[rVV10] CrRh3 [Pm-3m]: volume = 13.9 Å³/atom
[GW (G₀W₀@HSE06)] Y2In2GaN5 [R-3m], ε_biax = -0.75% in the (10-10) plane: calculated smallest direct gap = 2.451 eV
[HISS] TaCuAl [Imma]: calculated band gap = 0.00 eV
[hybrid DFT (HSE06)] Ag3SO4F [P-43m], -3% uniaxial strain along [110]: density = 5.649 g/cm³, mean distance to the nearest neighbour = 1.925 Å, shortest distance from O to its first shell of neighbours = 1.476 Å, longest distance from O to its first shell of neighbours = 1.481 Å, mean transverse strain = 1.414 %
[DFT (r2SCAN)] CuPS3 [P42/mnm], +3.6% uniaxial deformation along [001], cell otherwise fixed: lowest optical phonon at the zone centre (negative if imaginary) = 42.26 cm⁻¹, mean electronic relative permittivity = 6.462, long-wavelength refractive index (mean over directions) = 2.542
[DFT (PBEsol)] PbCd3Se4 [Cm]: bulk modulus = 34 GPa
[HISS+SOC] Al2AgCu5 [P4/mmm]: density of states within about 0.2 eV of the Fermi level = 0.221 states/eV per atom
[DFT (r2SCAN)] FrCsKLaI6 [F-43m]: volume = 54.5 Å³/atom
[hybrid DFT (HSE06)] stannite Cu2CdSnSe4, ε_biax = -1.2% in the (100) plane: calculated band gap = 0.69 eV; vs experimental value: unstrained Cu2CdSnSe4 (I-42m): band gap 0.98 eV
[r²SCAN-L] TiCoPtAl [I-4m2]: mean Fermi velocity = 2.419 10⁵ m/s
[MS1] ScZr4NbSi4 [P4/m]: volume = 18.3 Å³/atom
[DD-PBE0] wurtzite MgTe, -1% uniaxial deformation along [11-20]: calculated smallest direct gap = 3.657 eV; vs experimental value: unstrained MgTe (β, wurtzite, P63mc): band gap 3.49 eV (direct)
[DFT (r2SCAN)] AlGa2AsO7 [Cm], on the lattice of AlGa2PO7: mean electronic relative permittivity = 3.261, long-wavelength refractive index (mean over directions) = 1.806
[PET-MAD-S 1.6 (machine-learned potential)] KIn2F7 [Cmmm]: formation energy = -2.92 eV/atom
[hybrid DFT (HSE06)] MgAgGaS3 [Cm]: highest zone-centre vibration of the computed cell = 394.8 cm⁻¹
[DFT (r2SCAN)] TaIr4Al5 [P4/mmm]: density = 12.84 g/cm³, mean distance to the nearest neighbour = 2.609 Å, lattice constant a = 2.960 Å, lattice constant c = 16.01 Å, mean distance from the Ta site to its 12 nearest neighbours = 2.885 Å
[hybrid DFT (HSE06)] TiCr2 [Fd-3m], +2.25% [001]/[110] shear strain (remark: without LO-TO splitting): highest zone-center phonon frequency = 409 cm-1
[DFT (PBEsol)] In2AsAlSb4 [Pm]: lowest optical phonon at the zone centre (negative if imaginary) = 27.79 cm⁻¹
[DFT (r2SCAN)] Zr2Co2Cu [Immm]: volume = 15.2 Å³/atom
[GAM] Ba2LaRuO6 [R-3] (remark: not the ground state): net magnetic moment = 0.30 μB/atom
[WC] ordered BeTe0.5Se0.5 [Cmmm] (remark: doubtful: it includes the strain energy of another functional's geometry): energy of mixing from BeSe and BeTe in the P42/mnm structure = 18.87 meV/atom
[DFT (r2SCAN)] Ca5S4Se [C2/m] (remark: doubtful): mean electron effective mass = 0.42 m_e
[PET-MAD-S 1.6 (machine-learned potential)] Cs2SrSnTe4 [I-42m]: lowest optical phonon at the zone centre (negative if imaginary) = 43.14 cm⁻¹
[DFT (PBEsol)] TiNb2Mo2N5 [P3m1]: phonon-limited resistivity at 300 K = 69.2 μΩ cm
[DFT (PBEsol)] K2NbF4 [I4/mmm]: volume = 17.1 Å³/atom
[DFT (PBEsol)] LaPtSi3 [Fmm2]: density of states within about 0.4 eV of the Fermi level = 0.306 states/eV per atom
[DFT (r2SCAN)] In5AlAs2Sb4 [P3m1], ε_biax = -1% in the (0001) plane: calculated band gap = 0.00 eV
[DFT (PBEsol)] Cs2K2ZnBi2 [R-3m]: elastic constant C13 = 3.67 GPa, elastic constant C33 = 28.31 GPa, elastic constant C44 = 3.41 GPa, Poisson's ratio (Hill average) = 0.278, longitudinal speed of sound in a polycrystal = 2.091 km/s, transverse speed of sound in a polycrystal = 1.160 km/s
[vdW-DF] ordered In0.75Al0.25P0.25As0.75 [Cm]: volume = 28.8 Å³/atom
[DFT (PBEsol)] Cd4HgZnS6 [P3m1]: hole mass (harmonic mean over directions) = 0.293 m_e, shear modulus (Hill average) = 18.26 GPa, Young's modulus (Hill average) = 49.93 GPa, elastic constant C11 = 85.55 GPa, elastic constant C12 = 51.22 GPa
[DFT (r2SCAN)] Rb4BeP2 [R-3m]: mean electronic relative permittivity = 4.051, long-wavelength refractive index (mean over directions) = 2.013
[DFT (r2SCAN)] Zr8AgAuIn2 [C2/m], (001) plane strained biaxially by +3%, remaining dimensions unchanged (remark: without LO-TO splitting): highest zone-center phonon frequency = 196 cm-1